Computed values

Within hybrid DFT (HSE06), WVN [P2/m, no. 10] is found to have a calculated band gap of 0.00 eV.

Al5P4As [I-4m2] (at 1 GPa) was studied in PET-OMat-S (machine-learned potential), where its volume equals 21.1 Å³ per atom.

ordered Cd0.25Hg0.5Zn0.25S [I-42m, no. 121] was studied in PBEsol0+SOC, where its lowest optical phonon at the zone centre (negative if imaginary) equals 37.18 cm⁻¹.

Sc3N2 [R-3m, no. 166] was studied in DFT (r2SCAN), where its density of states within about 0.2 eV of the Fermi level equals 0.576 states/eV per atom.

ordered Ga0.25Al0.75P0.5Sb0.5 [R3m, no. 160] (+1.2% shear strain between [11-20] and [1-100]) was studied in DFT (r2SCAN), where its lowest optical phonon at the zone centre (negative if imaginary) equals 46.34 cm⁻¹.

Zr3PdPt2Zn3In3 [Imm2] (at 5 GPa) was studied in hybrid DFT (HSE06), where its volume equals 17.3 Å³ per atom.

Ga2AlPSb2 [P3m1, no. 156] (-1% biaxial strain in the (10-10) plane) was studied in hybrid DFT (HSE06), where its energy relative to the unstrained cell equals 2.178 meV/atom and its mean in-plane stress, positive in tension equals -1.354 GPa.

BeCdSeTe [Pmm2, no. 25] (+1% uniaxial strain along [001]) was studied in PBEsol0, where its calculated smallest direct gap equals 2.369 eV.

Within DFT-PBEsol, 3R delafossite YCuO2 (+4.5% shear strain between [11-20] and [1-100]) is found to have a lowest optical phonon at the zone centre (negative if imaginary) of 121.6 cm⁻¹.

Within DFT (r2SCAN), CrRh [Pmma, no. 51] (at 6 GPa) is found to have a longest distance from Cr to its first shell of neighbours of 2.706 Å and a change in volume of -2.025 %.

Within DFT (r2SCAN), ordered Cd0.5Zn0.5Te [P3m1, no. 156] (on the lattice of MgZnTe2) is found to have a mean distance to the nearest neighbour of 2.680 Å and a mean distance from the Cd site to its 4 nearest neighbours of 2.786 Å.

Sr2AgZn [P4/mmm, no. 123] was studied in DFT (r2SCAN), where its density of states within about 0.2 eV of the Fermi level equals 0.864 states/eV per atom, its Drude plasma energy (mean over directions) equals 5.089 eV, its Drude plasma energy (in the basal plane) equals 5.005 eV, its Drude plasma energy (along c) equals 5.251 eV, its resistivity times mean free path, ρλ (mean over directions) equals 12.12 10⁻¹⁶ Ω m² and its resistivity times mean free path, ρλ (in the basal plane) equals 12.28 10⁻¹⁶ Ω m².

Within DFT-PBEsol, Sr2P2O7 [C2/m] is found to have a volume of 14.6 Å³ per atom. Experiment gives Sr2P2O7 (Pna21) a volume of 14.42 Å³/atom (diffraction).

BaScSe2 [R-3m, no. 166] was studied in HISS, where its density of states within about 0.2 eV of the Fermi level equals 0.402 states/eV per atom and its mean Fermi velocity equals 5.841 10⁵ m/s.

Within MACE-MPA-0 (machine-learned potential), La2PdZnAs2O2 [P-4m2, no. 115] (-0.8% uniaxial strain along [100]) (remark: without LO-TO splitting) is found to have a highest zone-center phonon frequency of 402 cm⁻¹.

Pb2SnSTe2 [P3m1, no. 156] (+1.6% biaxial strain in the (0001) plane) was studied in DFT (r2SCAN) (remark: without LO-TO splitting), where its highest zone-center phonon frequency equals 174 cm⁻¹.

Within rVV10, Sn3STe3Se2 [P1, no. 1] is found to have a density of 5.899 g/cm³, a mean distance to the nearest neighbour of 2.829 Å, a lattice constant a of 7.035 Å, a lattice constant b of 7.163 Å, a lattice constant c of 7.183 Å and a mean distance from the Sn site to its 6 nearest neighbours of 2.951 Å.

Within vdW-DF-C09, RbLiZnF6 [P312, no. 149] (on the lattice of RbLiHgF6) (remark: without LO-TO splitting) is found to have a highest zone-center phonon frequency of 400 cm⁻¹.

SrPdH4 [Immm, no. 71] was studied in DFT (r2SCAN), where its highest zone-centre vibration of the computed cell equals 1962 cm⁻¹.

Within AM05, Hg3In3AsP2Se3 [Cm] (remark: doubtful: it includes the strain energy of another functional's geometry) is found to have a formation energy of -0.24 eV per atom.

Within DFT-PBEsol, ordered Cd0.6Mg0.4Se [R3m, no. 160] is found to have a lowest optical phonon at the zone centre (negative if imaginary) of 25.23 cm⁻¹.

SrHfNb2O8 [C2/m, no. 12] was studied in DFT-PBEsol, where its volume equals 16.6 Å³ per atom.

Within DFT-PBEsol, SnP3 [Pmm2, no. 25] (remark: doubtful) is found to have a mean Fermi velocity of 5.995 10⁵ m/s.

FrCs2TaO4 [I-42m] was studied in HISS (remark: without LO-TO splitting), where its highest zone-center phonon frequency equals 866 cm⁻¹.

FeCu4S4 [I-42m, no. 121] (at 4.5 GPa) was studied in hybrid DFT (HSE06), where its net magnetic moment equals 0.44 μB per atom.

CsLiCdTe2 [I-4m2, no. 119] was studied in DFT-PBEsol, where its bulk modulus equals 20 GPa.

SrAuSi [I-4m2, no. 119] was studied in DFT-PBEsol, where its formation energy equals -0.63 eV per atom.

Within DFT (r2SCAN), Mg3BeO4 [Cm, no. 8] is found to have a hole mass (harmonic mean over directions) of 1.213 m_e.

Within rVV10, Ti2NbTe2 [I4/mmm, no. 139] is found to have a density of states within about 0.2 eV of the Fermi level of 0.618 states/eV per atom, a shear modulus (Hill average) of 30.22 GPa, a Young's modulus (Hill average) of 76.49 GPa, an elastic constant C11 of 157.6 GPa, an elastic constant C12 of 71.15 GPa and an elastic constant C13 of 13.79 GPa.

ordered Hf0.75Zr0.25AuAl [Imm2, no. 44] was studied in DFT-PBEsol (remark: doubtful: it relaxed to a cell whose proportions differ from the given one's by over 8%), where its density of states within about 0.4 eV of the Fermi level equals 0.544 states/eV per atom, its shear modulus (Hill average) equals 68.36 GPa, its Young's modulus (Hill average) equals 176.8 GPa, its highest zone-centre vibration of the computed cell equals 348.8 cm⁻¹, its energy of mixing from ZrAuAl and HfAuAl in the P-6m2 structure equals -0.918 meV/atom and its Poisson's ratio (Hill average) equals 0.293.

Within PET-OMat-S (machine-learned potential), Y2RuZn2 [I4/mmm] is found to have a shear modulus (Hill average) of 29.30 GPa, a Young's modulus (Hill average) of 77.28 GPa, an elastic constant C11 of 127.8 GPa, an elastic constant C12 of 41.75 GPa, an elastic constant C13 of 58.10 GPa and an elastic constant C33 of 79.00 GPa.

Within hybrid DFT (HSE06), RbCuO [I4/mmm, no. 139] is found to have a calculated band gap of 2.75 eV.